{"compound": "graphite (C)", "space_group": "P63/mmc, #194", "system": "two-dimensional crystal, 4 layers", "method": "rev-vdW-DF2", "remark": "doubtful", "work function [eV]": 4.47, "experimental value": "C (graphene, P63/mmc): work function = 4.5 eV (monolayer, UPS)"}
{"compound": "(0001)-oriented GaAlO3 surface", "space_group": "R-3, #148", "system": "8.9 Å film", "method": "WC", "remark": "doubtful: it includes the strain energy of another functional's geometry", "surface energy [J/m²]": 1.54}
{"compound": "ordered AlP0.75As0.25", "space_group": "Amm2, #38", "method": "GFN1-xTB (tight binding)", "volume [Å³ per atom]": 21.4}
{"compound": "GaAl5Sb6", "space_group": "P3m1", "method": "DFT-LDA", "lattice constant a [Å]": 4.328, "lattice constant c [Å]": 21.17}
{"compound": "NbSiC2", "space_group": "P63mc, #186", "system": "neutral Si antisite on the Nb site, 32-atom cell, from the pure elements", "method": "vdW-DF-C09", "remark": "doubtful: it includes the strain energy of another functional's geometry", "formation energy [eV]": -0.39}
{"compound": "(110)-oriented L10 PdAu surface", "system": "12.0 Å film", "method": "CHGNet 0.3.0 (machine-learned potential)", "surface energy [J/m²]": 0.77}
{"compound": "(110)-oriented NaPtInPb surface", "space_group": "F-43m, #216", "system": "7.3 Å film", "method": "GGA-PBE", "work function [eV]": 2.75}
{"compound": "(010)-oriented Li2TiO3 surface", "space_group": "Immm, #71", "system": "3.9 Å film", "method": "PBEsol+U", "electron affinity [eV]": 2.30}
{"compound": "(110)-oriented ordered Mg0.2Zn0.8O surface", "space_group": "I4/mmm, #139", "system": "4.3 Å film", "method": "B3LYP", "ionization potential [eV]": 5.94}
{"compound": "(11-20)-oriented ScCdInO4 surface", "space_group": "R3m, #160", "system": "8.5 Å film", "method": "PBE0", "electron affinity [eV]": 2.82}
{"compound": "Mo2AlN3", "space_group": "R32", "method": "PET-OMat-S (machine-learned potential)", "shear modulus (Hill average) [GPa]": 110.7, "Young's modulus (Hill average) [GPa]": 295.5, "elastic constant C11 [GPa]": 405.0, "elastic constant C12 [GPa]": 193.9, "elastic constant C13 [GPa]": 245.5, "elastic constant C33 [GPa]": 547.0}
{"compound": "NbW3Se8", "space_group": "P-6m2, #187", "system": "As substituting for Se (site 2 of 4), 1 in 24", "method": "r2SCAN+rVV10", "substitution energy [eV]": 1.58}
{"compound": "ordered Al0.25In0.75P0.25As0.75", "space_group": "Amm2, #38", "method": "SevenNet-l3i5 (machine-learned potential)", "formation energy [eV per atom]": -0.30}
{"compound": "(11-20)-oriented GaAl2N3 surface", "space_group": "P-3m1, #164", "system": "7.3 Å film", "method": "r²SCAN", "mean distance to the nearest neighbour [Å]": 1.962, "distance between the film's outermost nuclei [Å]": 5.791, "shortest distance between two atoms [Å]": 1.907}
{"compound": "TiSn2SSe5", "space_group": "Cm", "system": "sheet, 2 layers", "method": "GGA-PBE", "density of states within about 0.2 eV of the Fermi level [states/eV per atom]": 0.241}
{"compound": "(11-20)-oriented ordered AlP0.5Sb0.5 surface", "space_group": "R3m, #160", "system": "10.3 Å film", "method": "HSE", "theoretical smallest direct gap [eV]": 1.411}
{"compound": "(001)-oriented LaMnSi2 surface", "space_group": "Cmcm, #63", "system": "8.1 Å film", "method": "GGA-PBE", "surface energy [J/m²]": 1.35}
{"compound": "Mo2Pt4NiSi5", "space_group": "Pm", "method": "LAK", "remark": "doubtful: it includes the strain energy of another functional's geometry", "formation energy [eV per atom]": -0.42}
{"compound": "(100)-oriented In2AlP2Sb surface", "space_group": "Imm2, #44", "system": "6.3 Å film", "method": "HSE06@PBE", "theoretical band gap [eV]": 0.73}
{"compound": "(001)-oriented NiCoB2 surface", "space_group": "P21/m, #11", "system": "16.0 Å film", "method": "DFT-LDA", "remark": "doubtful: it includes the strain energy of another functional's geometry", "surface energy [J/m²]": 2.75}
{"compound": "SnGeSSe", "space_group": "R3m", "system": "(11-20) surface, 6.0 Å film", "method": "GLLB-SC", "theoretical band gap [eV]": 1.43}
{"compound": "CsBC7", "space_group": "Amm2, #38", "method": "GGA-PBEsol", "bulk modulus [GPa]": 99}
{"compound": "(11-20)-oriented SnCdTe2 surface", "space_group": "R-3m, #166", "system": "6.5 Å film", "method": "WC", "density of states within about 0.2 eV of the Fermi level [states/eV per atom]": 0.339}
{"compound": "zircon-type YVO4", "method": "HSE", "theoretical smallest direct gap [eV]": 4.464, "experimental value": "band gap = 3.5 eV"}